Simulation summary

Q: What does DFT (r2SCAN) give for MgMo4Al (C2/m) (+1.2% biaxial strain in the (001) plane)?
A: The mean density of states in a window of roughly ±0.2 eV centred on E$_F$ is 0.694 states/eV per atom, the strain energy is 3.129 meV per atom and the direction-averaged in-plane stress σ$_{ip}$ (positive for tension) is 2.838 GPa.

Q: What does DFT-PBE give for WHfO$_4$ (P4/mmm) (+1% biaxial strain in the (110) plane)?
A: The calculated bandgap energy is 0.0 eV.

Q: What does DFT-PBE give for SnGeSi$_2$O$_8$ (P3) (at 4 GPa)?
A: The V/N is 17 Å^3/atom.

Task: estimate the DFT (r2SCAN) result for CoNiSe2 (P-3m1) (at 2.5 GPa).
Answer: mean density of states in a window of roughly ±0.2 eV centred on E$_F$ 0.751 states/eV per atom and ⟨v$_F$⟩ 3.463 10⁵ m/s

Q: What does PBE+D3(BJ) give for NaH$_4$BO$_4$ (P2$_1$/c)?
A: The m$_e$* is 0.55 m_0.

Task: estimate the SevenNet-0 (machine-learned potential) result for Lu$_3$InO$_6$ (Pm).
Answer: formation energy from the elements -3.1 eV atom⁻¹

Task: estimate the DFT (r2SCAN) result for In3GaAl2N6 (P3m1) (+1.5% biaxial strain in the (10-10) plane).
Answer: strain energy 5.407 meV per atom and direction-averaged in-plane stress σ$_{ip}$ (positive for tension) 4.569 GPa

Task: estimate the DFT-PBE result for a 2D form of Ga$_4$In$_2$Se$_3$S$_3$ (+1.5% uniaxial strain along a shortest lattice vector) (remark: doubtful).
Answer: E$_{vac}$ − E$_{CBM}$ 4.1 eV

Task: estimate the rigid-ion Morse (force field) result for TiZr$_2$Ba$_3$O$_9$ (P$\bar{3}$m1).
Answer: V/N 14 Å^3/atom

Task: estimate the DFT (r2SCAN) result for A15 GaMo$_3$.
Answer: V/N 15 Å^3/atom
Measurements on GaMo3 (Pm-3n) find a volume of 15.06 Å³/atom (40 K, diffraction).

Task: estimate the PET-MAD-S 1.6 (machine-learned potential) result for Ga$_2$Au$_2$S$_3$Se (Pm).
Answer: frequency of the lowest Γ-point optical mode (negative values denote imaginary frequencies) 61.17 cm-1

Q: What does DFT (r2SCAN) give for TiO$_2$ (P6$_4$22)?
A: The V/N is 20 Å^3/atom.
Experimentally, TiO2 (P42/mnm) has a volume of 10.41 Å³/atom (diffraction).

Task: estimate the DFT-PBE result for Mn$_{24}$TiSc$_4$ (I$\bar{4}$3m).
Answer: formation energy from the elements 0.0 eV atom⁻¹

Task: estimate the WC result for TiZrPb$_2$O$_6$ (Pmm2).
Answer: calculated bandgap energy 2.3 eV

Q: What does DFT-PBE give for Ta$_2$Se$_5$ (Cmmm) (at 1 GPa)?
A: The lattice parameter a is 5.144 angstrom, the unit-cell edge length b is 15.42 angstrom, the unit-cell edge length c is 4.990 angstrom, the volumetric mass density is 6.347 g/cm^3, the mean nearest-neighbour (NN) spacing is 2.507 angstrom and the smallest first-neighbour distance of tantalum is 2.470 angstrom.

Task: estimate the DFT (LDA) result for TiTaSi2 (P-6m2).
Answer: B$_0$ 175 GPa

Task: estimate the DFT (LDA) result for ordered GaSe$_{0.5}$S$_{0.5}$ (R3m) (at 3 GPa).
Answer: calculated minimum direct energy gap 0.942 eV

Task: estimate the WC result for a sheet of CdI2 (-1% biaxial strain in its plane) (remark: doubtful).
Answer: harmonic mean of the directional hole effective masses 0.716 m_0

Q: What does SevenNet-l3i5 (machine-learned potential) give for Zr3SiO8 (Amm2)?
A: The formation energy from the elements is -2.9 eV atom⁻¹.

Q: What does DFT-PBEsol give for B$_2$Nb$_2$SO$_7$ (Cm) (-3% biaxial strain in the (010) plane)?
A: The m$_e$* is 3.05 m_0.

Q: What does WC give for LuB$_6$ (Pm$\bar{3}$m)?
A: The mean density of states in a window of roughly ±0.2 eV centred on E$_F$ is 0.117 states/eV per atom.

Q: What does MEAM (force field) give for Al$_3$Co (P4/mmm)?
A: The modulus of rigidity (Hill average) is 49.74 GPa, the Young's modulus E in the Hill approximation is 130.2 GPa, the C11 is 203.7 GPa, the C12 is 92.13 GPa, the C13 is 79.85 GPa and the C33 is 137.6 GPa.

Q: What does PBE+D3(BJ) give for AlBAs$_2$ (P$\bar{6}$m2)?
A: The V/N is 19 Å^3/atom.

Q: What does DFT-PBE give for ordered Ta$_{0.5}$Nb$_{0.5}$C (P4/mmm)?
A: The formation energy from the elements is -0.7 eV atom⁻¹.

Task: estimate the DFT-PBEsol result for Ta$_2$O$_5$ (Pmmn) (+1% biaxial strain in the (001) plane, other dimensions held).
Answer: calculated minimum direct energy gap 2.758 eV
Experiment gives unstrained Ta2O5 (Amm2) a band gap of 4.0 eV (powder, diffuse reflectance).

Q: What does optB88-vdW give for WMoN2 (P63/mmc) (remark: doubtful: it includes the strain energy of another functional's geometry)?
A: The ΔE relative to the P3m1 ordered structure (6% unlike pairs) is -44.42 meV per atom.

Task: estimate the MS2 result for V$_2$Ti (Fd$\bar{3}$m) (-1.5% uniaxial strain along [111]).
Answer: mean density of states in a window of roughly ±0.2 eV centred on E$_F$ 2.663 states/eV per atom

Task: estimate the DFT-PBE result for Co$_5$Fe$_3$ (Pmm2) (+1.5% uniaxial strain along [001]).
Answer: net spin moment 2.1 Bohr magnetons per atom

Q: What does DFT-PBE give for a sheet of WSSe?
A: The frequency of the lowest Γ-point optical mode (negative values denote imaginary frequencies) is 187.1 cm-1.

Q: What does SevenNet-0 (machine-learned potential) give for PbPdLi$_2$O$_4$ (I$\bar{4}$m2) (remark: without LO-TO splitting)?
A: The highest Γ-point phonon frequency is 378 cm-1.

Task: estimate the DFT-PBEsol result for Zn$_2$Pb$_3$MgTe$_6$ (P3m1).
Answer: harmonic mean of the directional hole effective masses 0.781 m_0

Q: What does DFT (r2SCAN) give for α-PbCsBr$_3$?
A: The V/N is 42 Å^3/atom.
Experimentally, it has a volume of 40.45 Å³/atom (diffraction).